Calculated properties

With N12, we obtain for orthorhombic H₂MnOCl₂ in Pnma, No. 62 a largest single-site spin moment (m_max) of 4.441 Bohr magnetons.
With DFT-r2SCAN, we obtain for Pb_Nb in orthorhombic barium metaniobate in Pbam, No. 55 (25% Pb doping) a largest single-site spin moment (m_max) of 0.289 Bohr magnetons.
With r2SCAN+rVV10, we obtain for tetragonal potassium trifluoromanganate in I4/mcm, No. 140 a largest single-site spin moment (m_max) of 4.369 Bohr magnetons. Experimentally, KMnF3 (Pnma) has an ordered moment of 4.8 μB (for Mn, 10 K, neutron powder diffraction).
Calculations on monoclinic VSi₂O₆ (001) in C2/c, No. 15 (10.0 Å slab) with HSE12s yield a largest single-site spin moment (m_max) of 1.578 Bohr magnetons.
Calculations on monoclinic MgMnBi₂S₄Br₂ in C2/m, No. 12 with BEEF-vdW (remark: not the ground state) yield a largest single-site spin moment (m_max) of 4.357 Bohr magnetons.
With DFT-r2SCAN, we obtain for a neutral Ba vacancy in Ba2RuH6 in Fm-3m (36-atom cell) (remark: doubtful: the result may have an error that comes from the set-up or the analysis) a largest single-site spin moment (m_max) of 0.310 Bohr magnetons.
With DFT-r2SCAN, we obtain for tetragonal K₂MnCl₄Br₂ (101) in I4/mmm, No. 139 (22.6 Å slab) a largest single-site spin moment (m_max) of 3.070 Bohr magnetons.
Calculations on monoclinic SrAgCrTe₃ (010) in P2₁/m, No. 11 (4.2 Å slab) with DFT (LDA) yield a largest single-site spin moment (m_max) of 3.176 Bohr magnetons.
Calculations on tetragonal K₃FeO₂ in P4₁2₁2, No. 92 with DFT (LDA) yield a largest single-site spin moment (m_max) of 2.870 Bohr magnetons.
Calculations on an isolated sheet of monoclinic AgP₂VS₆ in P2/c, No. 13 (1 ML) with HSE06+D3(BJ) (remark: not the ground state) yield a largest single-site spin moment (m_max) of 1.856 Bohr magnetons.
With DFT-r2SCAN, we obtain for rhombohedral BiRuF₆ in R3̄, No. 148 a largest single-site spin moment (m_max) of 0.733 Bohr magnetons.
Calculations on CuSO3 in C2/m with DFT (LDA) yield a largest single-site spin moment (m_max) of 0.471 Bohr magnetons.